Computed values

Crystal & Symmetry & Theory & Lowest Γ-point optical phonon frequency (r2SCAN, negative if imaginary) [cm^-1] & Frequency of the top phonon branch at Γ at the r2SCAN level, ignoring LO-TO splitting [cm^-1] & Softest cell-doubling zone-boundary phonon in r2SCAN (imaginary frequencies given as negative) [cm^-1] & r2SCAN imaginary soft-mode frequency (most negative value, 0 if none) [cm^-1] & ω$_{max}$ (r2SCAN) [cm^-1] & r2SCAN phonon frequency averaged over all modes [cm^-1] & observed \\
\hline
CaF2 & Pnma & r2SCAN, harmonic & 89 & 426 & 54 & 0 & 510 & 256 & CaF2 (fluorite, Fm-3m): highest zone-centre phonon 323 cm⁻¹ (single crystal, 300 K, Raman spectroscopy) \\